First-principles data

Au2AgGe (space group P-6m2) / DFT (PBEsol) / ΔEf: 0.12 eV atom⁻¹
W₄AlC₃ (space group #194) / DFT-LDA (remark: doubtful: it includes the strain energy of another functional's geometry) / ΔEf: 0.11 eV atom⁻¹
MoTe₂, 2D sheet / DFT (PBE) / ΔEf: -0.20 eV atom⁻¹
In₃B₄As₃Sb₄ (space group #160) / PET-OMAD-S (machine-learned potential) / ΔEf: 0.31 eV atom⁻¹
MgHg2ZnO4 (space group Pmmm) / DFT (PBEsol) (remark: doubtful: it includes the strain energy of another functional's geometry) / ΔEf: -0.92 eV atom⁻¹
LaPd₃Se₄ (space group #223) / optB88-vdW (remark: doubtful: it includes the strain energy of another functional's geometry) / ΔEf: -0.83 eV atom⁻¹
ZrTiNbN₃ (space group #156) / PET-OMat-S (machine-learned potential) / ΔEf: -1.49 eV atom⁻¹
xenotime YPO₄ / DFT (PBE) / ΔEf: -3.06 eV atom⁻¹
TiNbC₂ (space group #123) / DFT (PBE) / ΔEf: -0.79 eV atom⁻¹
orthorhombic FeTe₂ / DFT (PBE) (remark: doubtful: it includes the strain energy of another functional's geometry) / ΔEf: -0.12 eV atom⁻¹; vs experimental value: formation enthalpy = -17.2 kcal/mol (298 K)
NiCo₂Si (space group #225) / DFT-LDA (remark: doubtful: it includes the strain energy of another functional's geometry) / ΔEf: -0.37 eV atom⁻¹
SrCa2MgPb2 (space group Pmn21) / DFT (PBE) / ΔEf: -0.43 eV atom⁻¹
In₄Se₃S (space group #156) / DFT-LDA / ΔEf: -0.54 eV atom⁻¹
Al₃SbAs₂ (space group #44) / LAK (remark: doubtful: it includes the strain energy of another functional's geometry) / ΔEf: -0.44 eV atom⁻¹
Ga₃AlB₂N₆ (space group #8) / DFT-LDA (remark: doubtful: it includes the strain energy of another functional's geometry) / ΔEf: -0.48 eV atom⁻¹
InSc₄Al₂N₇ (space group #107) / PET-MAD-S 1.6 (machine-learned potential) / ΔEf: -1.57 eV atom⁻¹
Hf₃Ge₂ (space group #127) / MACE-MPA-0 (machine-learned potential) / ΔEf: -0.71 eV atom⁻¹
ZrMo₃Te₈ (space group #6) / vdW-DF-cx (remark: doubtful: it includes the strain energy of another functional's geometry) / ΔEf: -0.32 eV atom⁻¹
AgNaBr₂ (space group #166) / DFT (PBEsol) / ΔEf: -1.02 eV atom⁻¹
Ge₂S₃Se (space group #156) / DFT (PBE) (remark: doubtful: it includes the strain energy of another functional's geometry) / ΔEf: -0.16 eV atom⁻¹
Mg₂YNbO₆ (space group #9) / DFT (PBE) / ΔEf: -2.89 eV atom⁻¹
Pd₄Ge₂Si₃ (space group #38) / r2SCAN+rVV10 (remark: doubtful: it includes the strain energy of another functional's geometry) / ΔEf: -0.14 eV atom⁻¹
InBNP (space group P3m1) / PBE+D3 / ΔEf: -0.20 eV atom⁻¹
Mo₄S₃Se₃Te₂ (space group #156) / MACE-MPA-0 (machine-learned potential) (remark: doubtful: it includes the strain energy of another functional's geometry) / ΔEf: -0.58 eV atom⁻¹
Li2SO4 (space group Cmcm) / DFT (PBE) (remark: doubtful: it includes the strain energy of another functional's geometry) / ΔEf: -1.86 eV atom⁻¹; vs experimental value: Li2SO4 (P21/c): formation enthalpy = -1436.4 kJ/mol (298.15 K, solution calorimetry)
HfZrO₄ (space group #115) / MACE-MPA-0+D3(BJ) (machine-learned potential) / ΔEf: -3.66 eV atom⁻¹
Co2NiCu (space group P-6m2) / MACE-MPA-0 (machine-learned potential) / ΔEf: 0.07 eV atom⁻¹
Hf₂TiVSi₄ (space group #25) / DFT (PBEsol) / ΔEf: -0.47 eV atom⁻¹
CdPtH₆ (space group #166) / PBE+D3(BJ) / ΔEf: 0.08 eV atom⁻¹
Cs₂Zn₃GeAs₄ (space group #21) / PET-OMat-S (machine-learned potential) / ΔEf: -0.34 eV atom⁻¹
RuCo2Si6 (space group P-3m1) / DFT-LDA / ΔEf: -0.51 eV atom⁻¹
B2 TiAl (space group #221) / AM05 / ΔEf: -0.28 eV atom⁻¹; vs experimental value: TiAl (P4/mmm): formation enthalpy = -72.7 kJ/mol